Simulation summary

With DFT-r2SCAN, we obtain for Ca4RuN4 in P-1 a volume of 15.2 Å³/atom. With vdW-DF3-opt2, we obtain for Zr2N2S in P63/mmc a volume of 14.4 Å³/atom. When it is measured, the volume is 14.47 Å³/atom (diffraction). Calculations on Cr3Si-type Mo3Pt with DFT-r2SCAN yield a volume of 15.5 Å³/atom. As measured, Mo3Pt (Pm-3n) has a volume of 15.50 Å³/atom (diffraction). Calculations on MnC6H2O4N2·2H2O in P-1 with DFT-r2SCAN yield a volume of 10.1 Å³/atom. In the lab, it shows a volume of 10.04 Å³/atom (293 K, diffraction). Calculations on InAlN2 in Pmc21 with DFT-r2SCAN yield a volume of 12.8 Å³/atom. With r2SCANh, we obtain for LuWO4 in P2/c a volume of 11.7 Å³/atom. With DFT-r2SCAN, we obtain for Ti4N in Cmmm a volume of 14.6 Å³/atom. With r2SCANh, we obtain for Bi2CuFeO6 in P21/c a volume of 11.6 Å³/atom.